HSE06 hybrid DFT predicts that Ga3AlP4 (P-4m2) (-0.75% biaxial strain in the (001) plane) has a theoretical min. direct gap of 2.338 eV.
DFT-LDA predicts that AlB2-type YSi2 has a volume per atom of 18.1 Å^3/atom. Experimentally, YSi2 (P6/mmm) has a volume of 17.71 Å³/atom (diffraction).
DFT (PBEsol) gives Mn3Mo (Immm) a density of states within about 0.2 eV of the Fermi energy of 1.336 states/eV per atom, an average band velocity magnitude at E_F of 2.428 10⁵ m/s, a spin polarisation of the electronic states near the Fermi level of 45.99 %, a VRH shear modulus G of 76.74 GPa, an aggregate Young's modulus Y (VRH) of 208.8 GPa and a maximum local spin moment of 1.539 μB.
DFT-LDA predicts that Li2PbGeS3Se (Cm) (-2% biaxial strain in the (010) plane) has a volume per atom of 20.1 Å^3/atom.
r2SCAN meta-GGA gives Ba2GaNbO6 (Fm-3m) a formation energy of -2.99 eV atom⁻¹.
BLYP gives Mo2CrMn3 (R-3m) (+0.5% biaxial strain in the (0001) plane) a density of states within about 0.2 eV of the Fermi energy of 1.548 states/eV per atom, an E(ε) − E(0) of 0.594 meV atom⁻¹ and a mean in-plane stress (negative in compression) of 1.758 GPa.
r2SCAN+D3(BJ) gives Ga3TeSe2 (Cm) a theoretical min. direct gap of 1.200 eV.
DFT-LDA gives Ga5Al2PAs6 (R3m) an electron effective mass m* of 0.05 m_0.